Computed values

hexagonal La2AgSi3 (P-6m2, #187) by r2SCAN+SOC → calculated band gap 0.00 eV
orthorhombic Pb4SnSe2Te3 (010) (Imm2, #44), film 12.6 angstroms in thickness by HSE06 (remark: doubtful: the k-points may have missed a band edge, or a crossing of bands) → calculated band gap 1.40 eV
ZrBi (P213) by HSE06 → calculated band gap 0.00 eV
orthorhombic La2Sb (001) (Pnma, #62), film 10.5 angstroms in thickness by HSE12 → calculated band gap 0.00 eV; vs observed: bulk La2Sb (I4/mmm): band gap = 0 eV (a metal, no gap)
tetragonal ScHfCo2 (110) (P4/mmm, #123), film 6.6 angstroms in thickness by LDA → calculated band gap 0.00 eV
rock salt SrPo (001), film 10.1 angstroms in thickness by HSE06 → calculated band gap 2.48 eV
orthorhombic CaYRhGa (Amm2, #38) by BEEF-vdW → calculated band gap 0.00 eV
Ca4LaSe5, (001) thin film, around 15 Å thick, {100} surface in the parent cubic setting, substitutional Sr on the outermost Ca sites by HSEsol+SOC → calculated band gap 0.00 eV